Simulation summary

[GGA-PBEsol] GeSi2 (P-3m1): volume = 20.8 Å^3/atom
[PET-MAD-S 1.6 (machine-learned potential)] hafnium(IV) oxide (Pca2_1), ε_biax = +1% in the (001) plane: strain energy per atom = 3.219 meV atom⁻¹, mean in-plane normal stress in the tension-positive convention = 4.521 GPa
[DFT-LDA] Li4VH4 (I4/m) (remark: not the ground state): DOS within ~0.2 eV of E_F = 0.106 states/eV per atom, DOS spin polarization near E_F = -86.69 %, largest on-site spin moment = 2.205 Bohr magnetons
[SevenNet-l3i5 (machine-learned potential)] ZrIr4Zn (F-43m): heat of formation = -0.34 eV atom⁻¹
[r²SCAN] thallium monobromide (Pm-3m), fixed TlCl cell (remark: doubtful): electron band mass = 0.19 mₑ; vs measured: unstrained TlBr (phase not stated): electron mass 0.525 m_e (polaron mass, at 5 K or lower, cyclotron resonance)
[GGA-PBEsol] Pb3SnNb2O9 (P-3m1), fixed Ba3SnNb2O9 cell: electron band mass = 0.45 mₑ
[PET-OMat-S (machine-learned potential)] BaLu2Zr (P-6m2): heat of formation = 0.25 eV atom⁻¹
[SCAN] V3PdCu3Mg (P4mm): DOS within ~0.2 eV of E_F = 0.565 states/eV per atom
[HSE] LaCuOS (P4/nmm): calculated direct gap E_g,dir = 2.897 eV; vs measured: band gap 3.14 eV (tetragonal, direct)
[GGA-PBE] Cs4Cu6Te5 (P31m), +2.4% equibiaxial strain in (11-20), other strain components zero: average nearest-neighbor distance ⟨d_NN⟩ = 2.832 Å, smallest first-neighbour distance of tellurium = 2.457 Å, maximum first-shell bond length around tellurium = 2.481 Å
[r²SCAN] InSb3Se3Te3, nanosheet, fixed BiSb3Se3Te3 cell (remark: doubtful): E_vac − E_CBM = 4.82 eV
[GLLB-SC] W3MoSe8 (Pmm2): directionally averaged hole effective mass (harmonic mean) = 0.967 mₑ
[GGA-PBEsol] MgZnO2 (P-6m2): elastic stiffness constant C33 = 224.4 GPa, elastic stiffness constant C44 = 84.12 GPa, ν_VRH = 0.339, isotropic aggregate V_P = 6.875 km s⁻¹, aggregate shear-wave velocity V_S = 3.391 km s⁻¹, Debye temperature (elastic) = 506.7 K
[Stillinger-Weber (force field)] wurtzite gallium mononitride (P6_3mc), +2% uniaxial strain parallel to [1-100]: volume = 11.6 Å^3/atom; vs measured: unstrained GaN (P63mc): volume 11.52 Å³/atom (diffraction)
[GW (G₀W₀@PBE)] InBP2 (P-4m2), +2% biaxial strain in the (001) plane: calculated direct gap E_g,dir = 0.968 eV
[HSE06@PBE] 4H-carborundum: calculated E_g = 3.19 eV; vs measured: band gap 3.26 eV (4H, indirect)
[PET-OMat-S (machine-learned potential)] TiFe6Si6 (P6/mmm): volume = 12.0 Å^3/atom
[MACE-MPA-0 (machine-learned potential)] MgZn3O4 (P-4m2), +4.5% uniaxial strain parallel to [110]: volume = 12.5 Å^3/atom
[r²SCAN] Ag3In2Sn (P4/mmm), +2.25% uniaxial strain parallel to [100] (remark: doubtful): strain energy per atom = 1.177 meV atom⁻¹
[LDA (VWN)] MgCu2-type lanthanum dialuminide: calculated E_g = 0.00 eV; vs measured: band gap 0 eV (a metal, no gap)
[GGA-PBE] Ni2AsBi (P-6m2), ε_biax = +0.75% in the (0001) plane: DOS within ~0.2 eV of E_F = 0.639 states/eV per atom, Fermi-surface average of v_F = 5.350 10⁵ m/s
[rigid-ion Morse (force field)] SnGeO4 (Cmmm), +3% equibiaxial strain in (010), other strain components zero: softest optical mode frequency at q = 0 (negative if unstable) = 117.7 cm-1
[PBE+U] Li5VO4F (Cm): largest on-site spin moment = 0.970 Bohr magnetons
[PBE+D3(BJ)] SnPtS4 (P3m1), ε_biax = +1.6% in the (0001) plane: strain energy per atom = 5.808 meV atom⁻¹, mean in-plane normal stress in the tension-positive convention = 2.789 GPa